DFT results

Task: estimate the GGA-PBEsol result for Sc$_{6}$SnGeSe$_{4}$ (space group C2/m).
Answer: calculated band gap 0.0 eV

Q: What does HSE give for CsNa2NbSe4 (space group I-42m)?
A: The calculated minimum direct band gap is 2.601 eV and the m$_{h}$* (harmonic average over directions) is 1.187 m_0.

Task: estimate the GGA-PBEsol result for IrNiCu$_{2}$ (space group C2/m) (biaxially strained by +2% in the (100) plane).
Answer: volume 12 Å³/atom

Task: estimate the GGA-PBEsol result for TiCoBi (space group F-43m).
Answer: static dielectric constant ε$_{0}$ 34

Task: estimate the PET-OMat-S (machine-learned potential) result for L12-ordered Au$_{3}$Cu (+2% equibiaxial strain in (110), other strain components zero).
Answer: strain-induced change in total energy 11.39 meV per atom and avg. in-plane stress (+ = tension) 5.173 GPa

Q: What does HSE give for Hg$_{3}$Zn$_{3}$S$_{2}$Se$_{4}$ (space group P3m1)?
A: The calculated minimum direct band gap is 0.718 eV.

Task: estimate the WC result for ZrTaS2Te2 (space group P3m1) (-3.6% uniaxial strain along [1-100]).
Answer: DOS within ~0.2 eV of E$_{F}$ 0.580 states/eV per atom

Q: What does HSE give for Cs$_{2}$PdZnBr$_{6}$ (space group I4/mmm)?
A: The calculated minimum direct band gap is 2.606 eV and the median optical transition energy is 8.363 eV.

Q: What does optPBE-vdW give for Ti4RuPd (space group P4/mmm)?
A: The DOS within ~0.2 eV of E$_{F}$ is 0.729 states/eV per atom.

Task: estimate the HSE result for YPt2B2C (space group I4/mmm) (+1% uniaxial strain along [001]).
Answer: DOS within ~0.2 eV of E$_{F}$ 0.291 states/eV per atom, strain-induced change in total energy 1.480 meV per atom and uniaxial stress (tension positive) 3.489 GPa

When CdSe (phase not stated) is measured, the band gap is 1.7 eV (bulk macrocrystals).
Q: What does SCAN+rVV10 give for B1 cadmium selenide?
A: The calculated band gap is 0.0 eV.

Task: estimate the GGA-PBEsol result for MnAl$_{5}$ (space group P-62m).
Answer: volume 14 Å³/atom

Q: What does HSE06+D3(BJ) give for SmSI (space group R-3m)?
A: The total magnetic moment per atom is 1.7 Bohr magnetons per atom.

Q: What does HSE give for W$_{3}$Au (space group Pm-3n) ([111] axis strained uniaxially by +0.8%)?
A: The strain-induced change in total energy is -0.288 meV per atom and the uniaxial stress (tension positive) is -0.523 GPa.

Q: What does r²SCAN+rVV10 give for SnNi3 (space group I4/mmm)?
A: The DOS within ~0.2 eV of E$_{F}$ is 0.907 states/eV per atom.

Task: estimate the PET-OMat-S (machine-learned potential) result for CdGa$_{2}$S$_{2}$Se$_{2}$ (space group P1) (remark: without LO-TO splitting).
Answer: maximum zone-center phonon frequency (no LO-TO splitting) 323 cm^-1

Task: estimate the PET-OMat-S (machine-learned potential) result for KZnSbBr$_{2}$Cl$_{4}$ (space group C2).
Answer: volume 32 Å³/atom

Task: estimate the GGA-PBEsol result for CdZn$_{3}$Se$_{3}$Te (space group R3m).
Answer: enthalpy of formation -0.6 eV/atom

Task: estimate the r²SCAN result for SrMg$_{2}$Hg$_{6}$ (space group Immm) (biaxially strained by +2.4% in the (001) plane) (remark: doubtful).
Answer: strain-induced change in total energy 4.606 meV per atom

Q: What does r²SCAN give for BiS2 (space group C2/c)?
A: The average electron effective mass is 0.23 m_0.

Task: estimate the r²SCAN+D3(BJ) result for vanadium pentasulfide (space group Pmmn).
Answer: volume 25 Å³/atom

Q: What does rMS-RPBEl give for SrTi$_{2}$HfO$_{6}$ (space group P-6m2) (fixed SrAl$_{2}$HfO$_{6}$ cell)?
A: The total magnetic moment per atom is 0.2 Bohr magnetons per atom.

Q: What does SCAN+rVV10 give for WTi$_{2}$Al$_{3}$ (space group Amm2) ([001] axis strained uniaxially by +2.4%)?
A: The DOS within ~0.2 eV of E$_{F}$ is 0.643 states/eV per atom.

Q: What does LDA give for FeNiCu$_{2}$ (space group I-4m2)?
A: The volume is 11 Å³/atom.

Task: estimate the AM05 result for K$_{2}$MnGeF$_{6}$ (space group R-3) (↑↑↓).
Answer: total magnetic moment per atom 0.2 Bohr magnetons per atom

Task: estimate the EAM (force field) result for Au$_{3}$Ag$_{7}$ (space group C2/m).
Answer: bulk modulus K 117 GPa

Q: What does HSE give for Hg3Zn2S5 (space group R3m) (+2% biaxial strain in the (11-20) plane)?
A: The calculated minimum direct band gap is 0.870 eV, the strain-induced change in total energy is 6.093 meV per atom and the avg. in-plane stress (+ = tension) is 2.126 GPa.

Q: What does GW (G₀W₀@r²SCAN) give for MgZnSSe (space group Pm) (biaxially strained by -0.8% in the (001) plane)?
A: The calculated band gap is 3.6 eV.

Q: What does SevenNet-0 (machine-learned potential) give for CoAgSn6 (space group R-3)?
A: The single-crystal elastic constant C44 is 6.98 GPa, the Poisson's ratio (Hill) is 0.439, the polycrystalline longitudinal elastic wave velocity v$_{l}$ is 3.129 km s⁻¹, the S-wave velocity of the polycrystalline material is 1.035 km s⁻¹ and the Debye temperature derived from elastic moduli is 119.8 K.

Task: estimate the rSCAN result for Mg$_{2}$TaSe$_{3}$ (space group P-3m1).
Answer: calculated band gap 0.0 eV

Task: estimate the GGA-PBEsol result for BaCu$_{2}$Si (space group Pmmn).
Answer: DOS within ~0.2 eV of E$_{F}$ 0.398 states/eV per atom

In experiments on PdS (P42/m), the volume is 17.07 Å³/atom (diffraction).
Q: What does MACE-MPA-0 (machine-learned potential) give for palladium sulfide (space group P6$_{3}$/mmc)?
A: The volume is 17 Å³/atom.